## Cs2SnI6 (Fm-3m)
r²SCAN results
volume: 46.1 Å3/atom
measured: volume 43.67 Å³/atom (293 K, diffraction)